{"compound": "RbBO2", "space_group": "R-3c, no. 167", "method": "rev-vdW-DF2", "lattice parameter a [Å]": 13.223, "c lattice constant [Å]": 7.604, "experimental value": "a = 13.21, c = 7.78 Å"}
{"compound": "Ni3Si", "space_group": "Pm-3m", "method": "revPBE", "lattice parameter a [Å]": 3.526, "experimental value": "a = 3.506 Å"}
{"compound": "B33 ZrNi", "space_group": "Cmcm", "method": "r2SCAN+D3", "lattice parameter a [Å]": 3.245, "lattice constant b [Å]": 9.965, "c lattice constant [Å]": 4.029, "experimental value": "a = 3.268, b = 9.937, c = 4.101 Å (diffraction, on the paper's own axes)"}
{"compound": "YNiC2", "space_group": "Amm2", "method": "r2SCAN", "lattice parameter a [Å]": 3.613, "lattice constant b [Å]": 4.484, "c lattice constant [Å]": 5.979, "experimental value": "a = 3.573, b = 4.508, c = 6.035 Å (orthorhombic CeNiC2-type, Amm2 setting, powder XRD, on the paper's own axes)"}
{"compound": "BiTeCl", "space_group": "P6_3mc, no. 186", "method": "PBE", "lattice parameter a [Å]": 4.306, "c lattice constant [Å]": 13.978, "experimental value": "a = 4.245, c = 12.399 Å (hexagonal layered low-pressure phase, single crystal, single-crystal XRD)"}
{"compound": "orthorhombic perovskite NaMnF3", "method": "LAK", "lattice parameter a [Å]": 5.737, "lattice constant b [Å]": 7.955, "c lattice constant [Å]": 5.477, "experimental value": "a = 5.747, b = 8.004, c = 5.548 Å (diffraction, on the paper's own axes)"}
{"compound": "rocksalt EuSe", "method": "vdW-DF3-opt2", "lattice parameter a [Å]": 6.030, "experimental value": "a = 6.17 Å (rock-salt)"}
{"compound": "Bi2Ge3O9", "space_group": "P6_3/m, no. 176", "method": "HSE06+D3", "lattice parameter a [Å]": 6.955, "c lattice constant [Å]": 9.799, "experimental value": "a = 7.006, c = 9.786 Å (diffraction)"}